First-principles data

- MoCu2O5 (C2/m, monoclinic): r2SCANh magnetic moment 0.00 μB/atom
- monoclinic Cr3Te4: r2SCAN largest atomic moment 3.57 μB, magnetisation 0.66 T, size of the spin polarisation at Fermi level 99 %, lead of parallel spins over the best other order 30 meV per magnetic atom [experiment: ordered moment = 2.68 μB (monoclinic, single crystal, for Cr, 3 K, field-dependent magnetization M(H)), saturation moment per atom = 0.857 μB (approximate, printed per Cr atom)]
- ZnMgS2 (P-4m2, tetragonal): r2SCAN density 3.03 g/cm³, energy above competing phases 31 meV/atom, cohesive energy 3.57 eV/atom
- GdBaCl5 (C2/c, monoclinic): Boltzmann equation in r2SCAN+rVV10 share of the lattice thermal conductivity that is tunnelling between modes at 300 K by the Boltzmann equation in r2SCAN 27.88 %, mean width of the phonons, as a share of their frequency, at 300 K by the Boltzmann equation in r2SCAN 5.27 %
- NaAsS2 (P2_1/c, monoclinic): a thermal average over PBEsol's bands (fitted to HSE06's, with spin-orbit coupling) holes' conductivity mass on HSE06's bands 1.338 mₑ
- Zr3GeO8 (I-42m, tetragonal): Boltzmann equation in r2SCAN share of the lattice thermal conductivity that is tunnelling between modes at 300 K by the Boltzmann equation in r2SCAN 10.89 %, ratio of the best direction's lattice thermal conductivity to the worst's at 300 K by the Boltzmann equation in r2SCAN 1.26, lattice thermal conductivity in its worst direction at 300 K by the Boltzmann equation in r2SCAN 3.91 W/(m K), mean width of the phonons, as a share of their frequency, at 300 K by the Boltzmann equation in r2SCAN 2.33 %, mean lattice thermal conductivity at 300 K by the Boltzmann equation in r2SCAN 4.58 W/(m K), mean lattice thermal conductivity in r2SCAN at 300 K in grains of 20 nm 2.88 W/(m K)
- Sn4TiO10 (P-42_1m, tetragonal), temperature: 300: PBEsol lattice thermal conductivity in its best direction at 300 K by the Boltzmann equation in PBEsol 6.43 W/(m K), mean lattice thermal conductivity with one isotope of each element at 300 K by the Boltzmann equation in PBEsol 6.14 W/(m K), share of the heat-carrying phonons' scattering that is by four-phonon collisions at 300 K by the Boltzmann equation in PBEsol 16.0 %, free path beyond which half of the heat is carried at 300 K by the Boltzmann equation in PBEsol 18.0 nm, lattice thermal conductivity along a at 300 K by the Boltzmann equation in PBEsol 6.43 W/(m K), lattice thermal conductivity along b at 300 K by the Boltzmann equation in PBEsol 6.43 W/(m K)
- CrNaRb2F6 (Fm-3m, cubic): Boltzmann equation in the hybrid HSE06 (remark: without scattering by spins) ratio of the best direction's lattice thermal conductivity to the worst's at 300 K by the Boltzmann equation in HSE06 1.00, lattice thermal conductivity in its worst direction at 300 K by the Boltzmann equation in HSE06 2.03 W/(m K), mean lattice thermal conductivity in HSE06 at 300 K 2 W/(m K)
- PdRhO2 (R-3m), temperature: 300, mass of: Rh, mass: 58.9: Boltzmann equation in r2SCAN, with Rh's mass set to 58.9 (remark: without scattering by electrons; metallic, and in good metals electrons carry most of the heat; the lattice part leaves out scattering by electrons, so may be too high) mean lattice thermal conductivity at 300 K by the Boltzmann equation in r2SCAN, with one element's mass changed 88.11 W/(m K), lattice thermal conductivity in its best direction at 300 K by the Boltzmann equation in r2SCAN, with one element's mass changed 88.40 W/(m K), lattice thermal conductivity in its worst direction at 300 K by the Boltzmann equation in r2SCAN, with one element's mass changed 87.97 W/(m K), ratio of the best direction's lattice thermal conductivity to the worst's at 300 K by the Boltzmann equation in r2SCAN, with one element's mass changed 1.00, mean lattice thermal conductivity with one isotope of each element at 300 K by the Boltzmann equation in r2SCAN, with one element's mass changed 92.31 W/(m K), lattice thermal conductivity along a at 300 K by the Boltzmann equation in r2SCAN, with one element's mass changed 87.97 W/(m K)
- Al4FeMn3 (P4/mmm, tetragonal): r2SCAN volume 13.6 Å³/atom
- GaScO3 (P6_3cm, hexagonal): r2SCAN, for one domain at 0 K size of the longitudinal piezoelectric coefficient d along c 2.5 pC/N
- dolomite-type MgSnB2O6: derived from AMSET without the carriers' screening of phonons (r2SCAN's bands fitted to HSE06's, with spin-orbit coupling), and from the phonons' Boltzmann equation (r2SCAN+rVV10) peak figure of merit with electrons at 900 K for the lattice scaled from 300 K 0.0312
- Cu2LuO4 (I4_1/a, tetragonal), (101)-oriented surface: r2SCAN (remark: may be polar) surface energy 1.60 J/m2
- SnGa2Te (I-42d, tetragonal), (112)-oriented surface: r2SCAN+rVV10 surface energy 0.70 J/m2
- MgSc3C4 (Immm, orthorhombic): isotropic Eliashberg theory in r2SCAN superconducting temperature by isotropic Eliashberg theory 0.1 K
- Cs3O (P6_3/mcm, hexagonal), (20-21)-oriented surface: r2SCAN+rVV10 surface energy 0.13 J/m2